Computed values

## Sr3CaMnO6 [R-3c]
r2SCAN+U results
modulus of elasticity in shear: 69.9 GPa
E-modulus: 174 GPa
Poisson's ratio (μ): 0.24
mass density: 4.95 g/cm³
inverse volume compressibility: 113 GPa
Ranganathan–Ostoja-Starzewski anisotropy index: 0.15

## C₁₆H₁₃ClOS [Cc, #9]
r2SCAN+rVV10 results
modulus of elasticity in shear: 4.6 GPa
E-modulus: 12.2 GPa
Poisson's ratio (μ): 0.33
mass density: 1.47 g/cm³
inverse volume compressibility: 11.7 GPa
Ranganathan–Ostoja-Starzewski anisotropy index: 2.4

## ordered La₄Sn₀.₅Ge₂.₅ [I4̄, #82]
r²SCAN results
modulus of elasticity in shear: 29.4 GPa
E-modulus: 74.0 GPa
Poisson's ratio (μ): 0.26
mass density: 6.22 g/cm³
inverse volume compressibility: 50.5 GPa
Ranganathan–Ostoja-Starzewski anisotropy index: 0.21

## Ti4PN2 [Cmcm]
r²SCAN results
modulus of elasticity in shear: 111 GPa
E-modulus: 284 GPa
Poisson's ratio (μ): 0.28
mass density: 5.03 g/cm³
inverse volume compressibility: 214 GPa
Ranganathan–Ostoja-Starzewski anisotropy index: 0.42

## CaCuSiO4·H2O [P21/c]
r²SCAN results
modulus of elasticity in shear: 48.6 GPa
E-modulus: 125 GPa
Poisson's ratio (μ): 0.28
mass density: 3.38 g/cm³
inverse volume compressibility: 94.1 GPa
Ranganathan–Ostoja-Starzewski anisotropy index: 0.39
experiment: density 3.359 g/cm³ (stringhamite, calculated from unit cell, X-ray)

## La₂Ag₄InAl₃ [P4̄m2, #115]
r²SCAN results
modulus of elasticity in shear: 30.8 GPa
E-modulus: 81.9 GPa
Poisson's ratio (μ): 0.33
mass density: 6.79 g/cm³
inverse volume compressibility: 79.5 GPa
Ranganathan–Ostoja-Starzewski anisotropy index: 0.47

## SrCa₇Mn₇TiO₂₃ [P1, #1]
r2SCAN+U results
modulus of elasticity in shear: 85.0 GPa
E-modulus: 218 GPa
Poisson's ratio (μ): 0.28
mass density: 4.53 g/cm³
inverse volume compressibility: 168 GPa
Ranganathan–Ostoja-Starzewski anisotropy index: 0.11

## InCr₂Se₄ [Fd3̄m, #227]
r²SCAN results
modulus of elasticity in shear: 20.4 GPa
E-modulus: 55.6 GPa
Poisson's ratio (μ): 0.36
mass density: 5.45 g/cm³
inverse volume compressibility: 68.2 GPa
Ranganathan–Ostoja-Starzewski anisotropy index: 1.9

## zinc hydroxyphosphate [P1̄, #2]
r²SCAN results
modulus of elasticity in shear: 36.0 GPa
E-modulus: 93.6 GPa
Poisson's ratio (μ): 0.30
mass density: 4.15 g/cm³
inverse volume compressibility: 69.9 GPa
Ranganathan–Ostoja-Starzewski anisotropy index: 0.99
experiment: density 4.14 g/cm³ (tarbuttite)

## Ca₂Pt₃AgGa₄ [P4̄m2, #115]
r²SCAN results
modulus of elasticity in shear: 18.4 GPa
E-modulus: 52.0 GPa
Poisson's ratio (μ): 0.41
mass density: 9.13 g/cm³
inverse volume compressibility: 97.2 GPa
Ranganathan–Ostoja-Starzewski anisotropy index: 1.5

## EuNiIn₄ [Cmcm, #63]
r²SCAN results
modulus of elasticity in shear: 34.3 GPa
E-modulus: 86.9 GPa
Poisson's ratio (μ): 0.27
mass density: 8.17 g/cm³
inverse volume compressibility: 61.7 GPa
Ranganathan–Ostoja-Starzewski anisotropy index: 0.39

## CaY₃Si₈ [P4̄m2, #115]
r²SCAN results
modulus of elasticity in shear: 34.3 GPa
E-modulus: 90.4 GPa
Poisson's ratio (μ): 0.32
mass density: 3.74 g/cm³
inverse volume compressibility: 75.5 GPa
Ranganathan–Ostoja-Starzewski anisotropy index: 0.70

## K2Pd3S4 [Fddd]
r²SCAN results
modulus of elasticity in shear: 10.4 GPa
E-modulus: 27.8 GPa
Poisson's ratio (μ): 0.34
mass density: 4.13 g/cm³
inverse volume compressibility: 25.3 GPa
Ranganathan–Ostoja-Starzewski anisotropy index: 0.68

## La₂FeInO₆ [P2₁/c, #14]
r2SCAN+U results
modulus of elasticity in shear: 71.3 GPa
E-modulus: 187 GPa
Poisson's ratio (μ): 0.31
mass density: 6.85 g/cm³
inverse volume compressibility: 167 GPa
Ranganathan–Ostoja-Starzewski anisotropy index: 0.11

## Sc2PdGa [P4/mmm]
r²SCAN results
modulus of elasticity in shear: 43.9 GPa
E-modulus: 115 GPa
Poisson's ratio (μ): 0.31
mass density: 6.04 g/cm³
inverse volume compressibility: 101 GPa
Ranganathan–Ostoja-Starzewski anisotropy index: 0.61

## erbium stannate pyrochlore
r²SCAN results
modulus of elasticity in shear: 106 GPa
E-modulus: 268 GPa
Poisson's ratio (μ): 0.27
mass density: 8.25 g/cm³
inverse volume compressibility: 193 GPa
Ranganathan–Ostoja-Starzewski anisotropy index: 0.04
experiment: bulk modulus 193.5 GPa (powder, ultrasonic resonance)

## BaRhBi [C2/m, #12]
r2SCAN+rVV10 results
modulus of elasticity in shear: 19.2 GPa
E-modulus: 50.2 GPa
Poisson's ratio (μ): 0.31
mass density: 8.43 g/cm³
inverse volume compressibility: 40.6 GPa
Ranganathan–Ostoja-Starzewski anisotropy index: 0.85

## Co3Ga2Ge2 [Immm]
r²SCAN results
modulus of elasticity in shear: 75.5 GPa
E-modulus: 195 GPa
Poisson's ratio (μ): 0.29
mass density: 8.43 g/cm³
inverse volume compressibility: 152 GPa
Ranganathan–Ostoja-Starzewski anisotropy index: 0.16

## CaPd12Bi3 [P4/mmm]
r²SCAN results
modulus of elasticity in shear: 43.8 GPa
E-modulus: 118 GPa
Poisson's ratio (μ): 0.35
mass density: 11.7 g/cm³
inverse volume compressibility: 133 GPa
Ranganathan–Ostoja-Starzewski anisotropy index: 0.19

## aramayoite (Ag₃BiSb₂S₆)
r²SCAN results
modulus of elasticity in shear: 15.0 GPa
E-modulus: 39.8 GPa
Poisson's ratio (μ): 0.33
mass density: 5.75 g/cm³
inverse volume compressibility: 38.6 GPa
Ranganathan–Ostoja-Starzewski anisotropy index: 1.1

## Ba5YS6 [C2/m]
r2SCAN+rVV10 results
modulus of elasticity in shear: 30.3 GPa
E-modulus: 76.3 GPa
Poisson's ratio (μ): 0.26
mass density: 4.46 g/cm³
inverse volume compressibility: 52.7 GPa
Ranganathan–Ostoja-Starzewski anisotropy index: 1.0

## Sr₂MnN₃ [Cmce, #64]
r²SCAN results
modulus of elasticity in shear: 49.1 GPa
E-modulus: 126 GPa
Poisson's ratio (μ): 0.28
mass density: 4.87 g/cm³
inverse volume compressibility: 95.5 GPa
Ranganathan–Ostoja-Starzewski anisotropy index: 0.65

## SrIr3Ge2 [P6/mmm]
r²SCAN results
modulus of elasticity in shear: 94.2 GPa
E-modulus: 239 GPa
Poisson's ratio (μ): 0.27
mass density: 12.6 g/cm³
inverse volume compressibility: 172 GPa
Ranganathan–Ostoja-Starzewski anisotropy index: 0.07

## CeCoGe₃ [I4mm, #107]
r²SCAN results
modulus of elasticity in shear: 55.6 GPa
E-modulus: 141 GPa
Poisson's ratio (μ): 0.27
mass density: 7.66 g/cm³
inverse volume compressibility: 102 GPa
Ranganathan–Ostoja-Starzewski anisotropy index: 0.12